{"compound": "C16H20CoO10", "space_group": "P-1", "method": "DFT-HSE06", "ε_∞": 2.83, "refractive index": 1.68, "birefringence Δn": 0.376, "electronic zero-frequency reflectivity R(0)": 0.065, "optical polarizability [Å³ per formula unit]": 35.9}
{"compound": "MgZn3Se4", "space_group": "P-43m", "method": "DFT-HSE06", "ε_∞": 5.55, "refractive index": 2.36, "birefringence Δn": 0.000, "electronic zero-frequency reflectivity R(0)": 0.163, "optical polarizability [Å³ per formula unit]": 27.2}
{"compound": "magnesium ditantalate", "space_group": "Pbcn", "method": "DFT-r2SCAN", "ε_∞": 4.19, "ionic dielectric constant": 13.4, "refractive index": 2.05, "birefringence Δn": 0.168, "electronic zero-frequency reflectivity R(0)": 0.118, "optical polarizability [Å³ per formula unit]": 12.6, "expt.": "MgTa2O6 (P42/mnm): refractive index 2.07 (in the basal plane, direct focusing in a polarizing microscope)"}
{"compound": "Sc2TiVO6", "space_group": "R3", "method": "r²SCAN+U and HSE06", "ε_∞": 5.57, "ionic dielectric constant": 13.9, "refractive index": 2.36, "birefringence Δn": 0.027, "electronic zero-frequency reflectivity R(0)": 0.164, "optical polarizability [Å³ per formula unit]": 15.9}
{"compound": "CaBiCoO5", "space_group": "P21/c", "method": "r²SCAN+U and HSE06", "ε_∞": 4.22, "ionic dielectric constant": 7.89, "refractive index": 2.05, "birefringence Δn": 0.425, "electronic zero-frequency reflectivity R(0)": 0.119, "optical polarizability [Å³ per formula unit]": 15.0}
{"compound": "Sc2Mo3O12", "space_group": "Pbcn", "method": "DFT-r2SCAN", "ε_∞": 3.18, "ionic dielectric constant": 5.68, "refractive index": 1.78, "birefringence Δn": 0.031, "electronic zero-frequency reflectivity R(0)": 0.079, "optical polarizability [Å³ per formula unit]": 31.0}
{"compound": "elemental phosphorus", "space_group": "P2/m", "method": "r²SCAN and r²SCAN+rVV10", "ε_∞": 13.2, "ionic dielectric constant": 0.30, "refractive index": 3.63, "birefringence Δn": 1.338, "electronic zero-frequency reflectivity R(0)": 0.323, "optical polarizability [Å³ per formula unit]": 3.87, "expt.": "P (black phosphorus, Cmce): size of the birefringence 0.245 (at 520 nm); P (white, I-43m): refractive index 2.144 (at 589 nm, 298 K)"}
{"compound": "pyrochlore terbium titanate", "method": "DFT-HSE06", "ε_∞": 4.91, "refractive index": 2.22, "birefringence Δn": 0.000, "electronic zero-frequency reflectivity R(0)": 0.143, "optical polarizability [Å³ per formula unit]": 17.5}